First-principles data

Task: estimate the r2SCAN+rVV10 result for Tl2HgSiSe4 [I-42m].
Answer: volume 26.8 Å³ per atom

Experimentally, TeO2 (P41212) has a volume of 14.70 Å³/atom (diffraction).
Q: What does DFT (r2SCAN) give for TeO2 [P3221]?
A: The volume is 18.6 Å³ per atom.

Q: What does hybrid DFT (HSE06) give for Mo2CaO7 [P21]?
A: The volume is 19.0 Å³ per atom.

Task: estimate the r2SCAN+rVV10 result for SnZnCs2Te4 [Fddd].
Answer: volume 41.7 Å³ per atom

Task: estimate the r2SCAN+rVV10 result for Hf3NdS6 [I41/amd].
Answer: volume 22.1 Å³ per atom

Q: What does DFT (r2SCAN) give for PbTe2 [Pa-3]?
A: The volume is 38.7 Å³ per atom.

Q: What does hybrid DFT (HSE06) give for MgSnN2 [Pna21]?
A: The volume is 13.8 Å³ per atom.

Task: estimate the DFT (r2SCAN) result for CdAg2SiTeS3 [Cm].
Answer: volume 24.2 Å³ per atom

Task: estimate the DFT (r2SCAN) result for Ac4Ge3 [I-43d].
Answer: volume 33.6 Å³ per atom

Task: estimate the DFT (r2SCAN) result for Zr2As3Se [P4mm].
Answer: volume 19.5 Å³ per atom

Task: estimate the DFT (r2SCAN) result for Sn2As5 [C2/m].
Answer: volume 27.4 Å³ per atom

Q: What does hybrid DFT (HSE06) give for Li2AuAlSb2 [Pna21]?
A: The volume is 21.1 Å³ per atom.

Q: What does r2SCAN+rVV10 give for GaNaTe2 [I-42d]?
A: The volume is 32.9 Å³ per atom.

Task: estimate the r2SCAN+U result for Be4CuO4F [P3m1].
Answer: volume 7.8 Å³ per atom

Task: estimate the DFT (r2SCAN) result for TmHF2 [Pnma].
Answer: volume 11.3 Å³ per atom

Task: estimate the DFT (r2SCAN) result for Lu3SmO6 [Ia-3].
Answer: volume 14.5 Å³ per atom